First-principles data

| Crystal | Symmetry | Case | Functional | Remark | Electron affinity [eV] | measured |
|---|---|---|---|---|---|---|
| Mo2SeSTe2 | - | sheet | rSCAN | doubtful | 4.59 | - |
| TaVO5 | P21/m | (010) surface, 9.3 Å film | HSE06 | - | 4.78 | - |
| SnGeSe2S2 | - | sheet | PBEsol | - | 5.62 | - |
| BiCuSeO | P4/nmm | (100)-oriented surface, 7.8 Å film | HSE06 | - | 3.52 | - |
| AgHF2 (silver bifluoride) | R-3m | (10-10)-oriented surface, 5.6 Å film | PBE | - | 5.34 | - |
| GeSi3 | P3m1 | (11-20)-oriented surface, 15.6 Å film, hydrogen-capped | r²SCAN | - | 3.43 | - |
| MgBe3O4 | Cm | (010)-oriented surface, 4.3 Å film | PW91 | - | 2.19 | - |
| rutile SnO2 | P42/mnm | (001) surface, 4.8 Å film | LDA | - | 6.11 | SnO2 (P42/mnm): electron affinity = 4.8 eV |
| Ca4CTeI2 | C2/m | (010) surface, 4.2 Å film | PBEsol | - | 1.57 | - |
| KNaH2 | P4/mmm | (110)-oriented surface, 10.3 Å film | PBEsol | - | 1.00 | - |
| PbCdTe2 | R-3m | (11-20)-oriented surface, 4.4 Å film | PBEsol | - | 3.93 | - |
| Hg3Zn2SeTe4 | Cm | (010)-oriented surface, 9.0 Å film | PBE | - | 4.25 | - |
| Ta2O5 (tantalum pentoxide) | Cmmm | (010)-oriented surface, 13.1 Å film | PBE | - | 4.64 | Ta2O5 (phase not stated): electron affinity = 3.3 eV |
| GaP (gallium phosphide) | - | (110)-oriented surface, 9.6 Å film | HSE06@PBE | - | 4.17 | electron affinity = 3.74 eV ((110) face, photoemission ionisation energy less the band gap) |
| Sn2SSe | Amm2 | sheet, 2 layers | rev-vdW-DF2 | doubtful | 3.77 | - |
| anosovite-type tantalum(V) nitride | - | (001)-oriented surface, 15.5 Å film | PBE0@PBE | - | 2.78 | - |